| formula | space group | case | functional | remark | result | lab value |
|---|---|---|---|---|---|---|
| AuCu | P$\bar{6}$m2 | - | LDA | doubtful: it includes the strain energy of another functional's geometry | formation energy 0.09 eV per atom | AuCu (phase not stated): formation enthalpy = -4.46 kcal/mol (298.15 K) |
| Hg4S2TeSe | P-4m2 | +3.6% biaxial strain in the (110) plane | B3LYP | doubtful: the step to a band edge, which was taken from another method's bands, may not hold here | calculated smallest direct gap 0.480 eV | - |
| Janus SnSSe | P3m1 | -1.5% biaxial strain in the (0001) plane | PBE+D3(BJ) | - | mean electron effective mass 0.32 electron masses | - |
| NaCdNiF6 | P-31c | - | PBE+U | - | volume 13.4 Å³ per atom | - |
| WCoAl$_{2}$ | P4/mmm | - | PBEsol | - | bulk modulus 198 GPa | - |
| GaAlPSb | R3m | ε$_{biax}$ = +3% in the (10$\bar{1}$0) plane | PET-OMat-S (machine-learned potential) | without LO-TO splitting | highest zone-center phonon frequency 358 cm⁻¹ | - |
| Cu2GaAlO4 | P-3m1 | - | SevenNet-0 (machine-learned potential) | without LO-TO splitting | highest zone-center phonon frequency 751 cm⁻¹ | - |
| ZrTiO4 | P21212 | - | r2SCAN | - | lattice constant a 4.742 Å; lattice constant b 5.106 Å; lattice constant c 5.651 Å; density 4.929 g/cm³; mean distance to the nearest neighbour 1.963 Å | ZrTiO4 (orthorhombic, Pbcn): density = 5.15 g/cm³ (theoretical density from unit cell) |
| monoclinic AlNbO4 | C2/m | +4.5% biaxial strain in the (100) plane | PBE | - | volume 12.7 Å³ per atom | - |
| Mo$_{2}$S$_{3}$Se | Cm | - | HSE06@PBE | - | calculated smallest direct gap 1.890 eV | - |
| H$_{4}$CoO$_{2}$Cl$_{2}$ | Immm | - | HSEsol | - | net magnetic moment 0.33 μB per atom | H4CoO2Cl2 (C2/m): saturation moment per atom = 0.3333 μB (in a saturating field, 4 K, magnetization) |
| HgZnS$_{2}$ | R3m | in the unit cell of CdZnS$_{2}$ | PBE | - | calculated smallest direct gap 0.354 eV | - |
| 1T-TiSSe | - | - | WC | - | density of states within about 0.2 eV of the Fermi level 0.236 states/eV per atom; mean Fermi velocity 3.550 10⁵ m/s | - |
| PtTiN$_{2}$ | R$\bar{3}$m | - | PBE | without LO-TO splitting | highest zone-center phonon frequency 494 cm⁻¹ | - |
| RhCo$_{3}$ | P2$_{1}$/m | ε$_{biax}$ = -3% in the (100) plane | SevenNet-l3i5 (machine-learned potential) | - | volume 11.8 Å³ per atom | - |
| 2H delafossite InCuO$_{2}$ | - | P = 3 GPa | LAK | - | volume 13.9 Å³ per atom | InCuO2 (R-3m) at ambient pressure: volume = 13.60 Å³/atom (diffraction) |